Ge$_2$BiSbTe$_5$ [R3m, No. 160]
functional: r2SCAN+rVV10
remark: doubtful: the gap is so narrow that the bands may be inverted
m$_e$*: 0.24 m0

InBNP [R3m, No. 160]
functional: PBEsol
volume per atom: 13.7 Å³/atom

B2 iron monoaluminide, +1.6% biaxial strain in the (001) plane
functional: EAM (force field)
volume per atom: 13.6 Å³/atom
experiment: unstrained FeAl (Pm-3m): volume 12.32 Å³/atom (diffraction)

Sc$_2$AlN$_3$ [P$\bar{3}$m1, No. 164]
functional: PBEsol
calculated E$_{gap}$: 0.30 eV